Calculated properties

Compound  Symmetry  System  measured  Method  Remark  Computed band gap [eV]
CsRb2MnO4  I-4  -  -  HSE06  -  3.48
rhombohedral B<sub>7</sub>P<sub>4</sub>Sb<sub>3</sub>  R3m, No. 160  -  -  HSE06  -  0.75
V12Cu3Ni  I4/mmm  -  -  HSE06  -  0.00
triclinic C<sub>3</sub>F<sub>6</sub>  P-1, No. 2  under 1 GPa  -  HSE06+D3(BJ)  -  6.66
tetragonal As<sub>4</sub>CaLi<sub>2</sub>Zr  P4mm, No. 99  -  -  optB88-vdW  -  0.00
tetragonal Bi<sub>4</sub>Br<sub>2</sub>Ru  I4/m, No. 87  (110)-plane biaxial strain: +3%  -  rev-vdW-DF2  doubtful: the cells may differ in a second way, such as a distortion that only some of them made, so their differences needn't come from the stated change  0.65
Si2HCl5  P21/c  +3.6% uniaxial strain along [001]  -  PBE0  -  6.88
orthorhombic ordered HfS<sub>0.5</sub>Se<sub>1.5</sub>  Fmm2, No. 42  -  HfS0.5Se1.5 (alloy, P-3m1): band gap = 1.35 eV (300 K, optical absorption edge)  HSE06+D3(BJ)  -  0.00
tetragonal Al<sub>2</sub>S<sub>4</sub>Sr  I422, No. 97  -  -  HSE12s  -  4.97
FeNb2O6  P42/mnm  -  FeNb2O6 (columbite, Pbcn): band gap = 2.08 eV (Fe2+ to Nb5+ charge transfer)  PBEsol+DMFT  -  1.27
monoclinic Co<sub>16</sub>FeMn  C2/m, No. 12  -  -  HISS  -  0.00
ZrCo3Al2  P4/mmm  -  -  HISS  -  0.00
monoclinic C<sub>7</sub>H<sub>5</sub>N  Pc, No. 7  -  -  HSE06+D3  -  4.63
TiS2O6  P-3m1  -  -  DD-RSH-CAM  -  4.47
corundum-type In<sub>2</sub>O<sub>3</sub>  R-3c, No. 167  sheared by +2.25% between the [0001] and [1-100] axes  unstrained In2O3 (corundum (α), R-3c): optical gap = 3.7 eV  HSE06  -  2.74
rhombohedral InLaPd<sub>2</sub>  R-3m, No. 166  -  -  PBEsol+DMFT  -  0.00